First-principles data

SnInNb (space group Cmcm) was studied in LDA, where its near-Fermi-level density of states (DOS, window half-width ≈ 0.2 eV) equals 0.401 states/eV per atom. Mn₃Al₂Hf (space group P4/mmm) (+5.4% [100]/[001] shear strain) was studied in PBEsol+SOC, where its near-Fermi-level density of states (DOS, window half-width ≈ 0.2 eV) equals 1.067 states/eV per atom, its highest spin moment of any atom equals 2.726 Bohr magnetons and its largest orbital moment magnitude on any atom equals 0.033 Bohr magnetons. HfTi3Mo2Pt2 (space group I4mm) (+2.4% biaxial strain in the (110) plane) was studied in PET-OMat-S (machine-learned potential), where its average volume per atom equals 16.7 Å^3/atom. Within PBEsol, AgNO₃ (space group R3̄c) is found to have an average volume per atom of 12.7 Å^3/atom. Experimentally, AgNO3 (Pbca) has a volume of 12.97 Å³/atom (diffraction). Within r2SCAN+D3(BJ), La₃KCs₂Te₆ (space group C2/m) (remark: doubtful) is found to have a conduction-band effective mass of 0.56 m0. GaYF₆ (space group Fm3̄m) (biaxial ε∥ = -1%, (001) plane) was studied in HSE06, where its calculated lowest direct bandgap equals 9.111 eV. Li₃As (space group Fm3̄m) was studied in N12-SX, where its calculated band-gap energy equals 1.58 eV. Within AK13, K₄RbCsTe₂H₂ (space group I4/mmm) (uniaxial strain ε = -3% along [110]) is found to have an orientationally averaged electronic relative permittivity εr,∞ of 3.049 and a directionally averaged long-wavelength refractive index of 1.746. Within rev-vdW-DF2+SOC, CuPt₂Ir (space group Pmmm) is found to have a near-Fermi-level density of states (DOS, window half-width ≈ 0.2 eV) of 1.046 states/eV per atom. Within r2SCAN, BiAg₂LiCl₆ (space group R3) is found to have a calculated lowest direct bandgap of 3.477 eV. Within AM05, BiCd₃ClI₂ (space group Pm) is found to have an average volume per atom of 37.5 Å^3/atom. CuYP (space group P6̄m2) was studied in PBEsol, where its near-Fermi-level density of states (DOS, window half-width ≈ 0.2 eV) equals 0.476 states/eV per atom, its average Fermi velocity equals 4.555 10⁵ m/s, its Voigt–Reuss–Hill shear modulus equals 82.55 GPa, its Young's modulus E in the Hill approximation equals 201.7 GPa, its C11 equals 259.5 GPa and its C12 equals 88.40 GPa.